Compound & Symmetry & System & Theory & Remark & Result & experimental value \\
\hline
Ba₂ZnTeO₆ & Fm3̄m, #225 & - & HSE06 & - & calculated band gap 2.76 eV & Ba2ZnTeO6 (12-layer polytype, R-3m): band gap = 3.52 eV (powder, UV-visible absorption) \\
GaSiS₃ & P1, #1 & - & r²SCANh & - & calculated band gap 3.85 eV & - \\
LiBaTeI & P3̄m1, #164 & - & r²SCAN+rVV10 & - & formation energy -1.70 eV/atom & - \\
Sc₂(CN₂)₃ & R3̄c, #167 & - & r2SCAN & - & calculated band gap 3.68 eV & - \\
CeBiHf₁₀O₂₄ & P1, #1 & non-spin-polarized & r2SCAN & - & formation energy -3.52 eV/atom & - \\
Nd₂Ir₂O₇ & Imm2, #44 & - & r2SCAN & 4f moments left out & largest atomic moment 0.34 μB; magnetisation 0.00 T; size of the spin polarisation at Fermi level 0.00 % & Nd2Ir2O7 (pyrochlore, Fd-3m): ordered moment = 2.4 μB (powder, for Nd, neutron scattering) \\
LaZr₂N₃ (011̄2) surface & P3̄m1, #164 & - & r2SCAN & - & work function 1.83 eV & - \\
ScZrIr2 & P4/mmm & (100) surface & r2SCAN & - & surface energy 1.76 J/m2 & - \\